First-principles data

Si3Ge7 in R3m (-1% biaxial strain in the (0001) plane) was studied in r2SCAN meta-GGA (remark: without LO-TO splitting), where its highest optical phonon frequency at Γ equals 488 cm^-1. Within vdW-DF3-opt2, orthorhombic Ga4PAsSb2 in Pmm2 (uniaxial [010] strain of -1.5%) (remark: without LO-TO splitting) is found to have a highest optical phonon frequency at Γ of 318 cm^-1. Within r2SCAN meta-GGA, rhombohedral Al3B2P5 in R3m (remark: without LO-TO splitting) is found to have a highest optical phonon frequency at Γ of 718 cm^-1. Au2CdPbS2Se2 in Fmm2 was studied in PET-OMAD-S (machine-learned potential) (remark: without LO-TO splitting), where its highest optical phonon frequency at Γ equals 293 cm^-1. Z-phase TaCrN in P4/nmm (biaxially strained by +1.5% in the (001) plane, cell otherwise fixed) was studied in HSE06 hybrid DFT (remark: without LO-TO splitting), where its highest optical phonon frequency at Γ equals 586 cm^-1. Within HSE12, tetragonal YZr2Al in P4/mmm (remark: without LO-TO splitting) is found to have a highest optical phonon frequency at Γ of 230 cm^-1. tetragonal Al4NAs2Sb in I-4 (fixed Ga4NAs2Sb cell) was studied in DFT-LDA (remark: without LO-TO splitting), where its highest optical phonon frequency at Γ equals 548 cm^-1. orthorhombic Lu2Rh2Sb in Immm was studied in DFT (PBEsol) (remark: without LO-TO splitting), where its highest optical phonon frequency at Γ equals 212 cm^-1. Within PET-OMAD-S (machine-learned potential), Sr2IrGe in Amm2 (remark: without LO-TO splitting) is found to have a highest optical phonon frequency at Γ of 242 cm^-1. Within PBEsol+D3(BJ), tetragonal O in P4_2/mnm (remark: doubtful: it relaxed to a cell whose proportions differ from the given one's by over 8%; without LO-TO splitting) is found to have a highest optical phonon frequency at Γ of 1598 cm^-1. Within SevenNet-0 (machine-learned potential), tetragonal VPd2Au in P4/mmm (uniaxial [100] strain of +0.75%) (remark: without LO-TO splitting) is found to have a highest optical phonon frequency at Γ of 229 cm^-1. Within B3LYP, NiAs-type BaO in P6_3/mmc (remark: without LO-TO splitting) is found to have a highest optical phonon frequency at Γ of 426 cm^-1. When BaO (Fm-3m) is measured, the highest zone-centre phonon is 146 cm⁻¹ (infrared TO mode). cubic Ca2AuPd in Fm-3m was studied in HSE06 hybrid DFT (remark: without LO-TO splitting), where its highest optical phonon frequency at Γ equals 208 cm^-1. Within HSE06 hybrid DFT, rhombohedral Na4RaP2 in R-3m (uniaxial [1-100] strain of -1%) (remark: without LO-TO splitting) is found to have a highest optical phonon frequency at Γ of 247 cm^-1. Within PET-OMAD-S (machine-learned potential), rhombohedral Cd3MgSTe3 in R3m (remark: without LO-TO splitting) is found to have a highest optical phonon frequency at Γ of 278 cm^-1. Within DFT (PBEsol), tetragonal FrNa2TaO4 in I-42m (remark: without LO-TO splitting) is found to have a highest optical phonon frequency at Γ of 819 cm^-1. Within r2SCAN meta-GGA, zircon-type ZrSiO4 (-1% (110) biaxial strain) (remark: without LO-TO splitting) is found to have a highest optical phonon frequency at Γ of 1028 cm^-1. Measurements on unstrained ZrSiO4 (zircon, tetragonal, I41/amd) find a highest zone-centre phonon of 1008 cm⁻¹ (Raman spectroscopy). Within DFT-LDA, tetragonal CsLiSe in P4/nmm (remark: without LO-TO splitting) is found to have a highest optical phonon frequency at Γ of 372 cm^-1. tetragonal SrAg2PbS4 in I-42m was studied in WC (remark: without LO-TO splitting), where its highest optical phonon frequency at Γ equals 320 cm^-1. Within DFT (PBEsol), TaNb4Mo in Cmmm (-2% uniaxial strain along [100]) (remark: without LO-TO splitting) is found to have a highest optical phonon frequency at Γ of 242 cm^-1. CdSn3O4 in Amm2 (+1% biaxial strain in the (001) plane) was studied in HSE06+D3(BJ) (remark: without LO-TO splitting), where its highest optical phonon frequency at Γ equals 532 cm^-1. Within EAM (force field), orthorhombic TaW3Ni2 in Fmm2 (remark: without LO-TO splitting) is found to have a highest optical phonon frequency at Γ of 331 cm^-1. Within PET-OMat-S (machine-learned potential), tetragonal Sn4Pb in I4/m (remark: without LO-TO splitting) is found to have a highest optical phonon frequency at Γ of 84 cm^-1. Within PET-OMat-S (machine-learned potential), monoclinic CdZn2SeTeS in Cm (remark: without LO-TO splitting) is found to have a highest optical phonon frequency at Γ of 280 cm^-1.